| Formula | Space group | System | Theory | Remark | Volume [Å³ per atom] | experiment |
|---|---|---|---|---|---|---|
| Sr2HfNbO6 | P4/mmm | - | r2SCAN | - | 13.6 | - |
| GeSi2O6 | C2 | +0.8% uniaxial strain along [100] | LDA | - | 12.2 | - |
| WAl2 | Fm-3m | - | SevenNet-l3i5 (machine-learned potential) | - | 18.8 | - |
| NaInCu2O4 | Amm2 | - | PBE+D3 | - | 12.1 | - |
| RbAgO | I4/mmm | started as I-4m2 | r2SCAN | - | 24.4 | volume 23.74 Å³/atom (diffraction) |
| Ta3Nb2C5 | R-3m | -1% biaxial strain in the (0001) plane | PET-MAD-S 1.6 (machine-learned potential) | - | 11.1 | - |
| NbVNi6 | C2/m | +1% uniaxial strain along [001] | PBEsol | - | 11.4 | - |
| FeCd13 | C2/m | - | PBEsol | - | 19.9 | - |
| WReS2Te2 | P-6m2 | - | PBE+D3(BJ) | - | 19.9 | - |
| GeO2 | C2 | - | CHGNet 0.3.0 (machine-learned potential) | - | 19.8 | GeO2 (P42/mnm): volume 9.21 Å³/atom (diffraction) |
| BaCaTi2O6 | P4/mmm | +1% uniaxial strain along [001] | rigid-ion Morse (force field) | - | 12.2 | - |
| VO2 | P2_1/c | - | PET-OMat-S (machine-learned potential) | - | 9.7 | volume 9.79 Å³/atom (diffraction) |
| WMoS2Se2 | Pm | +1.5% biaxial strain in the (001) plane | PBE+D3(BJ) | - | 19.0 | - |
| NaLiSb2F12 | R-3m | +1.6% biaxial strain in the (10-10) plane | RPBE | - | 19.0 | - |
| Ga3PAs2 | Imm2 | - | PET-MAD-S 1.6 (machine-learned potential) | - | 21.9 | - |
| simple cubic Bi | Pm-3m | - | LDA | - | 32.6 | Bi (R-3m): volume 35.07 Å³/atom (78 K, diffraction) |
| Ba2LaNbO6 | C2/m | - | PBEsol | - | 15.9 | volume 16.10 Å³/atom (diffraction) |
| wurtzite CdTe | P6_3mc | - | LDA | - | 33.5 | CdTe (F-43m): volume 34.01 Å³/atom (diffraction) |
| ZnS | P3m1 | -2.4% biaxial strain in the (0001) plane | PBE | - | 19.5 | unstrained ZnS (4-layer polytype, P63mc): volume 19.81 Å³/atom (diffraction) |
| SiO2 | Pccn | +1.6% biaxial strain in the (100) plane | Tersoff (force field) | - | 14.9 | unstrained SiO2 (P3221): volume 12.56 Å³/atom (diffraction) |
| FeF3 | Pm-3m | -0.8% biaxial strain in the (001) plane | PBEsol | - | 14.2 | unstrained FeF3 (R-3c): volume 12.98 Å³/atom (diffraction) |
| Ba2Mn3As2O2 | I4/mmm | - | PBEsol | not the ground state | 17.3 | - |
| In2Al2AsSb3 | Pmm2 | - | r2SCAN | - | 30.4 | - |
| SrTi2HfO6 | R32 | - | r2SCAN | doubtful | 11.7 | - |